Simulation summary

| compound | space group | system | theory | remark | calculated energy gap [eV] | expt. |
|---|---|---|---|---|---|---|
| rock-salt YN | Fm-3m | +2.25% shear strain between [001] and [110] | DFT (PBEsol) | doubtful: the gap is so narrow that the bands may be crossed or inverted | 0.0 | unstrained YN (Fm-3m): band gap = 1.5 eV |
| Zn₄MnSe₄Te | I4̄, No. 82 | - | HSE06 hybrid DFT | - | 2.1 | - |
| MgLi₂SiS₄ | Aem2, No. 39 | - | HSE06 hybrid DFT | - | 0.9 | - |
| LaIrSbO₆ | P312, No. 149 | -1.5% biaxial strain parallel to (0001) | DFT-LDA | - | 0.0 | - |
| Mg2Nb2O7 | C2/m | - | mBJ | - | 4.5 | - |
| SrHOCl | C2/m | - | PBE0-1/3 | - | 7.9 | - |
| BaPtSi₃ | I4mm, No. 107 | -4.5% biaxial strain parallel to (001) | HSE06 hybrid DFT | - | 0.0 | unstrained BaPtSi3 (I4mm): band gap = 0 eV (a metal, no gap) |
| SnSi₂O₆ | C222, No. 21 | - | PBE0@PBE | - | 6.0 | - |
| TiTaGe | I4/mmm, No. 139 | - | r2SCAN meta-GGA | - | 0.0 | - |
| Cs₂UO₄ | I4/mmm, No. 139 | - | r²SCAN+D3(BJ) | - | 2.1 | - |
| LaYO₃ | P6̄m2, No. 187 | -1.6% biaxial strain parallel to (0001) | HSE06 hybrid DFT | - | 3.1 | - |
| Mg₄SeSTe₂ | Aem2, No. 39 | - | HSE06 hybrid DFT | - | 3.0 | - |
| In₂Al₄As₅Sb | P3m1, No. 156 | - | DFT-LDA | - | 0.3 | - |
| Ta₃Sn | Pm3̄n, No. 223 | - | HSE03 | - | 0.0 | band gap = 0 eV (A15, a metal, no gap) |
| AgAlO₂ | Pna2₁, No. 33 | - | TM | - | 0.8 | band gap = 2.95 eV (orthorhombic β) |
| PbH₃BrClF | Pnma, No. 62 | using the SnH₃BrClF cell parameters | HISS | - | 4.7 | - |